Calculated properties

MACE-MPA-0 (machine-learned potential) gives MoV2 [Fd-3m] a bulk modulus of 211 GPa.
PBEsol gives cubic Ba [Im-3m, #229] a bulk modulus of 9 GPa. When it is measured, the bulk modulus is 10.3 GPa (300 K).
PBEsol gives hexagonal BiPd [P6_3/mmc, #194] a bulk modulus of 106 GPa.
PET-OMAD-S (machine-learned potential) gives trigonal Mg2CaSb2 [P-3m1, #164] a bulk modulus of 40 GPa.
PBEsol predicts that tetragonal Zn2CdSeTe2 [I-4m2, #119] has a bulk modulus of 51 GPa.
PBEsol predicts that KInS2 [R-3m] has a bulk modulus of 48 GPa.
PET-OMat-S (machine-learned potential) predicts that HfTaC2 [P4/mmm] (1 + 1 superlattice) has a bulk modulus of 271 GPa.
PET-OMAD-S (machine-learned potential) predicts that NaLiN2O6 [R-3] has a bulk modulus of 35 GPa.
PBEsol gives tetragonal Co2AgTa [P4/mmm, #123] a bulk modulus of 232 GPa.
PBEsol gives breithauptite (NiSb) [P6_3/mmc, #194] a bulk modulus of 130 GPa.
LDA gives B2NP [Cm] a bulk modulus of 196 GPa.
PET-OMAD-S (machine-learned potential) gives cubic KI [Fm-3m, #225] (at 3 gigapascals) a bulk modulus of 27 GPa. Measurements on KI (rocksalt, Fm-3m) at ambient pressure find a bulk modulus of 11.7 GPa (293 K).
PBEsol gives tetragonal Cu2LuSi2 [I4/mmm, #139] a bulk modulus of 131 GPa.
PBEsol gives chalcopyrite AgAlS2 [I-42d] a bulk modulus of 75 GPa.
PET-OMat-S (machine-learned potential) predicts that InBN2 [P-4m2] has a bulk modulus of 198 GPa.
PBEsol gives cubic Cd3ZnLi4As4 [P-43m, #215] a bulk modulus of 54 GPa.
PET-OMAD-S (machine-learned potential) predicts that trigonal InScN2 [P3m1, #156] has a bulk modulus of 139 GPa.
PET-OMAD-S (machine-learned potential) predicts that cubic In3Lu [Pm-3m, #221] has a bulk modulus of 63 GPa.
PET-OMAD-S (machine-learned potential) predicts that tetragonal PtCu [P4/mmm, #123] has a bulk modulus of 198 GPa.
r2SCAN predicts that tetragonal Al5RhMoW [P4/mmm, #123] has a bulk modulus of 171 GPa.
PBEsol gives zinc-blende BP a bulk modulus of 169 GPa. Experimentally, it has a bulk modulus of 173 GPa (zinc blende, elastic measurements).
PBEsol predicts that cubic Hf4C3N [Pm-3m, #221] has a bulk modulus of 265 GPa.
PBEsol gives γ-MoC [P-6m2, #187] a bulk modulus of 373 GPa.
PBE gives rhombohedral Al4P3As [R3m, #160] a bulk modulus of 78 GPa.